Simulation summary

r2SCAN+D3(BJ) run on C8H6Se2 in P21/c finished: harmonic average of the effective mass of holes over crystal directions = 2.304 m₀
DFT (LDA) run on Cu4Al in I4/m finished: DOS within ~0.2 eV of E_F = 0.289 states/eV per atom
DFT-r2SCAN run on YTi2S4I in P4/mmm finished: DOS within ~0.2 eV of E_F = 0.584 states/eV per atom
DFT-PBEsol run on Hf3Zr3PtSb2 in P-62m, (11-20) plane strained biaxially by -0.5% finished: mean atomic volume = 21 Å^3/atom
r2SCAN+D3(BJ) run on MoS2 in P63mc, on the lattice of VS2 finished: DOS within ~0.2 eV of E_F = 0.368 states/eV per atom
DFT-r2SCAN run on GaAl6P7 in R3m finished: harmonic average of the effective mass of holes over crystal directions = 0.378 m₀
DFT-HSE06 run on InGa2Al3As6 in P3m1, uniaxially strained by -0.8% along [11-20] finished: conduction-band effective mass = 0.17 m₀
DFT-PBEsol run on CrVF6 in R-3 finished: maximum local spin moment = 2.907 μ_B
DFT-PBEsol run on SrSi6 in P4/mmm finished: mean atomic volume = 19 Å^3/atom
DFT (LDA) run on Pd3Ag2 in P4/mmm, (001) plane strained biaxially by +2% (remark: doubtful) finished: DOS within ~0.2 eV of E_F = 0.884 states/eV per atom
WC run on NbPdSi in Pnma, uniaxially strained by +1% along [100] finished: DOS within ~0.4 eV of E_F = 0.565 states/eV per atom
DFT-r2SCAN run on V4IrNi3 in R-3m (remark: doubtful) finished: DOS within ~0.2 eV of E_F = 0.831 states/eV per atom, near-E_F spin polarization = -23.56 %, maximum local spin moment = 1.389 μ_B
DFT-r2SCAN run on Zr4IrRhCo2 in Amm2 finished: mean atomic volume = 17 Å^3/atom
rev-vdW-DF2 run on nitronium nitrate (N2O5), at 2 gigapascals (remark: doubtful) finished: harmonic average of the effective mass of holes over crystal directions = 2.814 m₀
HISS run on Hf5In3 in Cmmm finished: DOS within ~0.2 eV of E_F = 0.581 states/eV per atom
DFT-PBEsol run on LaZnGa2Al4 in P4/mmm finished: lowest Γ-point phonon frequency excluding acoustic modes (imaginary reported as negative) = 67.66 cm-1
MS0 run on CuFeS2 in P-4m2 (remark: doubtful) finished: mean atomic volume = 17 Å^3/atom [experimental value: volume = 18.03 Å³/atom (diffraction)]
rVV10 run on C4H8N2S2 in C2/c finished: Voigt–Reuss–Hill shear modulus = 8.48 GPa, aggregate Young's modulus Y (VRH) = 21.71 GPa, Poisson's ratio from the Hill-averaged bulk and shear moduli = 0.280
DFT-HSE06 run on ZnSnAsP in I2_12_12_1, uniaxially strained by +1.2% along [100] finished: lattice constant a = 5.823 angstrom, b = 5.758 angstrom, unit-cell parameter c = 11.52 angstrom, volumetric mass density = 4.986 g/cm^3, average nearest-neighbour interatomic distance = 2.458 angstrom, shortest P nearest-neighbour distance = 2.408 angstrom
DFT-r2SCAN run on Zr4Rh4SbAs3 in P-43m, uniaxially strained by -1.5% along [001] (remark: doubtful) finished: conduction-band effective mass = 0.35 m₀
DFT-r2SCAN run on Ga5AlN3As3 in P3m1, with the lattice vectors of In5AlN3As3 finished: average nearest-neighbour interatomic distance = 2.211 angstrom, Ga-site bond distance averaged over the first neighbor shell = 2.204 angstrom
DFT-PBEsol run on Y2BiO2 in I4/mmm finished: DOS within ~0.2 eV of E_F = 0.120 states/eV per atom, Voigt–Reuss–Hill shear modulus = 37.91 GPa, aggregate Young's modulus Y (VRH) = 97.42 GPa, c11 = 148.7 GPa, c12 = 66.53 GPa, c13 = 36.82 GPa
DFT-r2SCAN run on Ta2NbMo3 in R-3m finished: c33 = 337.2 GPa, c44 = 66.42 GPa, Poisson's ratio from the Hill-averaged bulk and shear moduli = 0.356, polycrystalline longitudinal elastic wave velocity v_l = 5.265 km/s, v_t (polycrystal) = 2.490 km/s, Debye temperature Θ_D from the average sound velocity = 322.2 K
DFT-PBEsol run on Ba2AgLiTe2F2 in P-4m2 (remark: without LO-TO splitting) finished: highest optical phonon frequency at Γ = 320 cm-1
DFT-HSE06 run on GaPbBi2 in Fm-3m finished: mean atomic volume = 29 Å^3/atom
SevenNet-l3i5 (machine-learned potential) run on Ta7W in R-3m finished: mean atomic volume = 18 Å^3/atom
SCAN run on RbMnS2 in I-4m2 (remark: not the ground state) finished: DOS within ~0.2 eV of E_F = 0.465 states/eV per atom, mean Fermi speed = 3.003 10⁵ m/s, near-E_F spin polarization = 100 %, maximum local spin moment = 3.813 μ_B
DFT-HSE06 run on VI3, 2D form finished: net spin moment = 0.5 μB/atom
PBEsol+U+SOC run on EuCoZn3 in Pm-3m, at 15 GPa finished: DOS within ~0.2 eV of E_F = 0.492 states/eV per atom, maximum local spin moment = 6.698 μ_B, largest absolute orbital contribution to an atom's magnetic moment = 0.044 μ_B
DFT-r2SCAN run on Cu2MnGa in Fm-3m, moments aligned in the same direction finished: maximum local spin moment = 3.873 μ_B
HSE06+D3(BJ) run on Sb2AsS2 in C2/m finished: calculated direct band gap = 0.810 eV
PET-OMAD-S (machine-learned potential) run on Y3ScAl4 in Im-3m finished: mean atomic volume = 22 Å^3/atom